Calculated properties

Task: estimate the r2SCAN+U result for Ni₂Ag₃F₇ in C2/m, #12.
Answer: theoretical least direct gap 1.68 eV

Q: What does DFT-r2SCAN give for PtNiMn₂Sb₂ in P4̄m2, #115?
A: The density is 9.07 g/cm³, the energy above competing phases is 9 meV/atom, the cohesive energy is 4.13 eV/atom and the states at Fermi level is 0.30 per eV per atom.

Task: estimate the DFT-r2SCAN result for SrCaSi2N4 in Pc.
Answer: theoretical band gap 3.92 eV

Q: What does DFT-HSE06 give for lead bismuth oxyiodide in Pnma, #62?
A: The theoretical least direct gap is 2.96 eV.

Task: estimate the DFT-r2SCAN result for sodium triborate in P1, #1.
Answer: shear modulus 27 GPa and Young's modulus 69 GPa

Q: What does r2SCAN+rVV10 give for ZnSrPF in P4/nmm, #129?
A: The density is 4.71 g/cm³, the energy above competing phases is -14 meV/atom and the cohesive energy is 4.16 eV/atom.

Q: What does r2SCAN+U give for K14Co8O23 in Cm?
A: The formation energy is -1.37 eV per atom.

Task: estimate the DFT-HSE06 result for TaHfLuO₆ in C2/c, #15.
Answer: theoretical band gap 5.73 eV

Task: estimate the DFT-HSE06 result for potassium hexaiodotellurate(IV) in I4/m, #87.
Answer: theoretical band gap 2.14 eV
When K2TeI6 (P21/c) is measured, the optical gap is 1.38 eV (optical).

Q: What does DFT-r2SCAN give for HgHfF6 in P-6?
A: The formation energy is -3.12 eV per atom.

Q: What does a fit to the RPA's screening (on r2SCAN's bands) give for beta-anhydrous magnesium chloride in P3̄m1, #164?
A: The inverse range of the screening is 1.31 Å⁻¹.

Q: What does DFT-r2SCAN give for Mg₂UNa₆P in Pmmn, #59?
A: The formation energy is -0.16 eV per atom.

Q: What does DFT-r2SCAN give for germanium(IV) oxide in P3̄m1, #164?
A: The density is 5.06 g/cm³ and the cohesive energy is 4.83 eV/atom.
When GeO2 (amorphous, vitreous) is measured, the density is 3.637 g/cm³ (298 K). When GeO2 (rutile, P42/mnm) is measured, the cohesive energy is 340.9 kcal/mol.

Task: estimate the DFT-r2SCAN result for NiC₄N₃ in Fmmm, #69.
Answer: electronic permittivity 5.73

Task: estimate the the RPA on the volume (on PBEsol's orbitals) result for NaCl-type rubidium bromide.
Answer: volume by the RPA 40.22 Å³ per atom
In experiments on it, the volume is 40.65 Å³/atom (diffraction).

Task: estimate the DFT-r2SCAN result for Co₅Hf in F4̄3m, #216.
Answer: volume 12.5 Å³ per atom

Task: estimate the DFT-r2SCAN result for Pt₃Zr₅Th in Fmm2, #42.
Answer: net magnetic moment 0.00 μB per atom

Task: estimate the DFT-r2SCAN result for CsNaSnTe2 in I-4m2.
Answer: net magnetic moment 0.00 μB per atom

Q: What does r2SCAN+rVV10 give for CrYN₂ in R3̄m, #166?
A: The largest atomic moment is 2.40 μB, the magnetisation is 0.00 T and the lead of parallel spins over the best other order is -87.7 meV per magnetic atom.

Q: What does DFT-r2SCAN give for Au₂EuSi₂ in I4/mmm, #139?
A: The net magnetic moment is 0.00 μB per atom.

Q: What does DFT-r2SCAN give for Pd₂YSi₂ in I4/mmm, #139?
A: The density is 7.00 g/cm³, the energy above competing phases is -70 meV/atom, the cohesive energy is 5.31 eV/atom and the states at Fermi level is 0.42 per eV per atom.

Task: estimate the DFT-r2SCAN result for AlZnNaN₂ in P2/m, #10.
Answer: electronic permittivity by r2SCAN 4.70

Task: estimate the DFT-r2SCAN result for MnNaCl₄ in Fdd2, #43.
Answer: volume 24.1 Å³ per atom

Task: estimate the DFT-HSE06 result for LuTlRb₂F₆ in P2₁, #4.
Answer: volume 20.6 Å³ per atom

Task: estimate the PBE+U result for Cr₂O₃F in Pmc2₁, #26.
Answer: largest atomic moment 2.30 μB, magnetisation 0.87 T, size of the spin polarisation at Fermi level 100 % and lead of parallel spins over the best other order 23 meV per magnetic atom

Q: What does r2SCAN+U give for U₄Ag₃O₁₃ in Amm2, #38?
A: The net magnetic moment is 0.03 μB per atom.

Task: estimate the DFT-HSE06 result for wurtzite ZnO in P63mc.
Answer: theoretical least direct gap 2.53 eV
In experiments on ZnO (P63mc), the band gap is 3.24 eV (powder, diffuse reflectance).

Task: estimate the r2SCAN+D4 result for hypochlorous acid in R3̄, #148.
Answer: density 1.38 g/cm³

Q: What does r2SCAN+rVV10 give for Cs3NiO4 in P21/m?
A: The theoretical least direct gap is 0.81 eV.

Task: estimate the r2SCAN linear response, Monte Carlo result for barium monoferrite in P6₃22, #182.
Answer: Néel temperature by linear response 1072 K
In the lab, BaFe2O4 (orthorhombic, Cmc21) shows a Néel temperature of 880 K.

Task: estimate the r2SCAN+U result for Co4F15 in P1.
Answer: largest atomic moment 3.11 μB, magnetisation 0.05 T and lead of parallel spins over the best other order -21 meV per magnetic atom

Task: estimate the DFT-r2SCAN result for PdLa₄O₇ in C2/m, #12.
Answer: shear modulus 57 GPa and Young's modulus 148 GPa